Computed values

ScNiF6 (space group P-1, No. 2), keeping the ScPtF6 lattice
functional: GGA-PBEsol
remark: doubtful: the cell isn't fully relaxed
magnetization M: 0.12 Bohr magnetons per atom

magnesium metasilicate post-perovskite (space group Cmcm, No. 63)
functional: mBEEF
V/N: 8.1 Å^3/atom
experiment: MgSiO3 (Pbca): volume 10.42 Å³/atom (diffraction)

MgWRh2 (space group P4/mmm, No. 123), under biaxial strain of +4.5% in the (100) plane
functional: r²SCAN
V/N: 15.7 Å^3/atom

SiGe3C6 (space group Cm)
functional: HSE
average distance d_avg from Si to the 2 nearest atoms: 1.853 angstrom
average distance d_avg from Ge to the 2 nearest atoms: 1.964 angstrom

Ca3NF3 (space group Pm-3m, No. 221)
functional: HSE
theoretical smallest valence-to-conduction band gap at the same k-point: 3.261 eV

Mg3SiO (space group Pm-3m, No. 221)
functional: HSE
V/N: 14.6 Å^3/atom

CsGeF3 (space group R3c)
functional: GGA-PBEsol
remark: doubtful
electron band mass: 0.82 m₀

Ag4Sc (space group I4/m)
functional: optPBE-vdW
formation enthalpy: -0.21 eV per atom